Calculated properties

r2SCAN+U run on Li6Mn2O5F3 (C2/m) finished: bulk modulus B = 107 GPa
r2SCAN+rVV10 run on tetragonal C2Mn2YZr (P-4m2) (remark: not an altermagnet) finished: transport spin polarization for the optimal current direction = 0.00 %
r2SCAN meta-GGA run on orthorhombic IrOsTa (Imm2) finished: E_f = -0.2 eV atom⁻¹
r2SCAN+rVV10 run on trigonal AgSb2TaTe6 (P3) (remark: the magnetic order is undecided) finished: maximum magnetic moment on an individual atom = 0.35 Bohr magnetons, saturation magnetisation μ_0M_s = 0.00 T, magnitude of the spin polarization at the Fermi level = 33 %, ferromagnetic stabilization energy relative to the lowest competing magnetic order = -1 meV per magnetic atom
r2SCAN meta-GGA run on rhombohedral chromium sesquisulfide (R-3c) finished: bulk modulus B = 106 GPa
r2SCAN meta-GGA run on orthorhombic B4Sc3 (Immm) finished: E_f = -0.7 eV atom⁻¹
r2SCAN meta-GGA run on orthorhombic potassium aurate (Cmce) finished: bulk modulus B = 44 GPa
r2SCAN+rVV10 run on Ga5As4P (P-4m2) finished: volume = 22 A^3/atom
r2SCAN meta-GGA run on cubic O7Sc2V2 (Fd-3m) finished: calculated band gap Eg = 0.0 eV
SCAN run on monoclinic potassium amide (P2_1/m) finished: volume = 13 A^3/atom; vs experiment: volume = 13.86 Å³/atom (diffraction)
GW (G₀W₀@r2SCAN) run on monoclinic Al3Mg3N5 (P2_1/c), start: r²SCAN finished: calculated band gap Eg = 4.0 eV
r2SCAN meta-GGA run on MoAgAsS (P63mc) finished: calculated smallest valence-to-conduction band separation at the same k-point = 1.00 eV
r2SCAN meta-GGA run on trigonal Al3IrMo (P-3m1) finished: E_f = -0.4 eV atom⁻¹
r2SCAN+U run on rhombohedral O3PdTi (R-3) finished: volume = 11 A^3/atom
r2SCAN meta-GGA run on Cr6B (Cmcm) finished: volume = 12 A^3/atom
r2SCAN meta-GGA run on monoclinic HfNZn (Pc) finished: E_f = -1.2 eV atom⁻¹